In experiments on W0.5Mo0.5S2 (R3m), the optical gap is 1.87 eV (nanostructure, 1 layer, 295 K, reflectance contrast). With PBE+D3(BJ), we obtain for an As-for-S substitution ($\mathrm{As_{S}}$) (site 3 of 4) in ordered W$_{0.5}$Mo$_{0.5}$S$_2$ in R3m (doped at 1 in 16, biaxially strained by +1% in the (0001) plane) a theoretical widest gap near the Fermi level of 0.280 eV and a theoretical gap between filled and empty levels of 0.000 eV.
Calculations on a neutral Ge-on-Si antisite (site 5 of 12) in SnGe3Si12 in P1 (32-atom cell) with GFN1-xTB (tight binding) yield a theoretical widest gap near the Fermi level of 0.252 eV and a theoretical gap between filled and empty levels of 0.252 eV.
Calculations on ordered PbHf$_{0.2}$Ti$_{0.8}$O$_3$ in Cm with HSE03 yield a theoretical widest gap near the Fermi level of 2.893 eV and a theoretical gap between filled and empty levels of 2.893 eV.
With DFT-PBEsol, we obtain for ordered In$_{0.75}$Ga$_{0.25}$Se in P3m1 a theoretical widest gap near the Fermi level of 0.256 eV and a theoretical gap between filled and empty levels of 0.256 eV.
With DFT-PBE, we obtain for a neutral Al-site vacancy ($\mathrm{V_{Al}}$) (next to 3 As and 1 Sb) in ordered AlAs$_{0.5}$Sb$_{0.5}$ in P3m1 (36 atoms/cell) a theoretical widest gap near the Fermi level of 0.392 eV and a theoretical gap between filled and empty levels of 0.000 eV.
With DFT-PBE, we obtain for a neutral Be self-interstitial ($\mathrm{Be_{i}}$) in anhydrous beryllium sulfate in I$\bar{4}$ (30 atoms/cell) a theoretical widest gap near the Fermi level of 4.503 eV and a theoretical gap between filled and empty levels of 4.503 eV.
Calculations on MgScSe2I in I-4m2 with DFT (r2SCAN) yield a theoretical widest gap near the Fermi level of 2.217 eV and a theoretical gap between filled and empty levels of 2.217 eV.
Calculations on a Mg-for-Na substitution ($\mathrm{Mg_{Na}}$) (site 1 of 3) in ordered NaCl$_{0.75}$Br$_{0.25}$ in Immm (-0.75% equibiaxial strain parallel to (100), Mg doping level 25%) with DFT-PBE yield a theoretical widest gap near the Fermi level of 3.379 eV and a theoretical gap between filled and empty levels of 0.000 eV.